Calculated properties

compound & symmetry & system & functional & remark & result & observed \\
\hline
cubic W2Ni & No. 225 & - & PBE & - & DOS within ~0.2 eV of EF 1.252 states/eV per atom; mean Fermi speed 3.528 10⁵ m/s & - \\
PtVS2Se2 & - & two-dimensional (2D) nanosheet & PBEsol & - & total magnetic moment per atom 0.19 Bohr magnetons per atom & - \\
monoclinic Nb8As3P5 & No. 8 & under biaxial strain of +3% in the (001) plane, other dimensions fixed & PET-OMat-S (machine-learned potential) & - & ΔE vs. the undeformed cell 34.58 meV/atom; average in-plane stress (σxx + σyy)/2 (tensile > 0) 10.25 GPa & - \\
tetragonal TiHfPb2O6 & No. 99 & - & MACE-MPA-0 (machine-learned potential) & without LO-TO splitting & highest optical phonon frequency at Γ 776 cm⁻¹ & - \\
trigonal TiZrHfN3 & No. 156 & - & PBEsol & - & cell volume per atom 10.8 Å3/atom & - \\
AgCrS2 & R3m & - & HSEsol & - & maximum local spin moment 2.779 Bohr magnetons & ordered moment = 2.66 μB (for Cr, 1.5 K, neutron powder diffraction) \\
Bi2Cd & I4/mmm & - & PBE+D3(BJ) & - & calculated VBM–CBM gap 0.00 eV & - \\
rhombohedral Ge2SSe & No. 166 & - & PET-OMAD-S (machine-learned potential) & - & bulk modulus B0 66 GPa & - \\
PdPt2NiSi4 & Pm & - & LDA & doubtful: it includes the strain energy of another functional's geometry & formation energy from the elements -0.65 eV per atom & - \\
rhombohedral FeRuSc2O6 & No. 146 & - & PET-OMat-S (machine-learned potential) & without LO-TO splitting & highest optical phonon frequency at Γ 563 cm⁻¹ & - \\
antifluorite K2PtCl6 & Fm-3m & - & MACE-MPA-0 (machine-learned potential) & - & cell volume per atom 28.4 Å3/atom & volume = 25.14 Å³/atom (100 K, diffraction) \\
Ba2CoGaF9 & P21 & - & PBE+U & - & unit-cell parameter a 5.768 angstrom; lattice parameter b 7.544 angstrom; unit-cell parameter c 9.065 angstrom; conventional unit cell angle β 91.60 deg & - \\
rhombohedral AlSb & No. 166 & - & PBE & - & c44 -2.00 GPa & - \\
tetragonal CuY2S4 & No. 139 & lattice fixed to that of Ce2CuS4 & PBEsol & doubtful & DOS within ~0.2 eV of EF 0.177 states/eV per atom & - \\
Hf3ZrO8 & P-4m2 & -2.4% biaxial strain in the (001) plane & LDA & - & conduction-band effective mass 0.99 m_0 & - \\
rhombohedral Mo2N & No. 166 & - & LAK & - & DOS within ~0.2 eV of EF 0.540 states/eV per atom; mean Fermi speed 3.843 10⁵ m/s & - \\
α-Bi & - & [0001]–[11-20] shear strain: +4.5% & r2SCAN & doubtful: the average over energy may be far from the value at the Fermi level itself, and can even change the other way & DOS within ~0.2 eV of EF 0.071 states/eV per atom & - \\
monoclinic TiZrHfSiO8 & No. 3 & (100) in-plane biaxial strain of +2% & MACE-MPA-0+D3(BJ) (machine-learned potential) & - & ΔE vs. the undeformed cell 6.866 meV/atom; average in-plane stress (σxx + σyy)/2 (tensile > 0) 4.566 GPa & - \\
rhombohedral Ga4PtRhLi2 & No. 166 & under biaxial strain of +2% in the (0001) plane, other dimensions fixed & r2SCAN & - & DOS within ~0.2 eV of EF 0.330 states/eV per atom; ΔE vs. the undeformed cell 8.950 meV/atom; average in-plane stress (σxx + σyy)/2 (tensile > 0) 4.860 GPa & - \\
orthorhombic MnCr2B & No. 62 & - & PBE & - & total magnetic moment per atom 0.00 Bohr magnetons per atom & - \\
Zr3Ti3C4 & P3m1 & - & PBEsol & - & calculated VBM–CBM gap 0.00 eV & - \\
monoclinic W3Ta2N5 & No. 8 & (010) in-plane biaxial strain of +1.5% & r2SCAN & - & unit-cell parameter a 12.77 angstrom; lattice parameter b 2.869 angstrom; unit-cell parameter c 5.874 angstrom; volumetric mass density 15.27 g/cm³; mean NN distance 2.211 angstrom; distance from tantalum to the closest atom in its first coordination shell 2.209 angstrom & - \\
hexagonal BiSbTe4 & No. 187 & - & SCAN & - & DOS within ~0.2 eV of EF 0.676 states/eV per atom & - \\
half-Heusler NiHfSi & - & - & PBE0 & - & calculated VBM–CBM gap 1.56 eV & - \\
rock-salt SnSe & No. 225 & - & PW91 & - & cell volume per atom 27.7 Å3/atom & volume = 27.27 Å³/atom (diffraction) \\
TaSe2 & P63/mmc & - & PBE & - & DOS within ~0.2 eV of EF 0.813 states/eV per atom & - \\
cubic PtCo & No. 221 & - & PBE & - & total magnetic moment per atom 1.13 Bohr magnetons per atom & PtCo (tetragonal, P4/mmm): saturation moment per atom = 1.18 μB \\
Ba2TiSnO6 & Pmm2 & - & r2SCAN & - & cell volume per atom 13.6 Å3/atom & - \\
rhombohedral MnNiSSe & No. 160 & - & PBEsol & - & total magnetic moment per atom 0.00 Bohr magnetons per atom & - \\
FePTe3 & C2/m & - & r²SCAN+rVV10 & doubtful: it relaxed to a cell whose proportions differ from the given one's by over 8% & cell volume per atom 25.3 Å3/atom & - \\
orthorhombic W3Ta2CN4 & No. 38 & - & PET-OMat-S (machine-learned potential) & - & cell volume per atom 10.7 Å3/atom & - \\
rhombohedral GaCuOSe & No. 160 & at 6 GPa & revPBE & - & DOS within ~0.2 eV of EF 0.370 states/eV per atom; mean Fermi speed 3.062 10⁵ m/s & - \\